First-principles data

CdAl4Sb4S (I-4) | HSE06 | calculated direct band gap: 1.71 eV
tetragonal NaGaTe₂ (#140) | HSE06 | calculated direct band gap: 1.10 eV | density ρ: 4.98 g/cm³ | formation energy with respect to competing phases: 9 meV per atom
B2 strontium sulfide | PBE0 | calculated direct band gap: 3.54 eV | calculated energy gap including spin-orbit interaction: 3.41 eV | density ρ: 4.10 g/cm³ | formation energy with respect to competing phases: 306 meV per atom; vs measured: SrS (Fm-3m): band gap = 4.32 eV (an indirect gap, at an unstated temperature), density = 3.643 g/cm³; SrS (NaCl structure, Fm-3m): smallest direct gap = 4.83 eV (2 K, at X)
Cu3Ga3SiSe8 (P-4) | HSE06 | calculated direct band gap: 1.98 eV | calculated energy gap including spin-orbit interaction: 1.90 eV
K2NiF4-type Ba$_{2}$O$_{4}$Zr | HSE06 | calculated direct band gap: 4.79 eV | calculated energy gap including spin-orbit interaction: 4.61 eV
BaAl2Sb2O7 (R32) | HSE06 | calculated direct band gap: 4.73 eV
In$_{2}$O$_{7}$Ti$_{2}$ (#227) | r²SCAN+U | calculated direct band gap: 1.36 eV
potassium tetrahydridozincate (#62) | HSE06 | calculated direct band gap: 5.31 eV
Cl$_{6}$NbTl (#15) | HSE06 | calculated direct band gap: 3.17 eV
monoclinic Sm₂MgPtO₆ (#14) | HSE06 (remark: 4f levels left out) | calculated direct band gap: 3.90 eV | calculated energy gap including spin-orbit interaction: 3.80 eV
AlCuTe$_{4}$Zn$_{2}$ (#121) | HSE06 | calculated direct band gap: 2.19 eV | calculated energy gap including spin-orbit interaction: 1.94 eV
TlBa2NbO6 (C2/m) | HSE06 | calculated direct band gap: 3.75 eV | calculated energy gap including spin-orbit interaction: 3.51 eV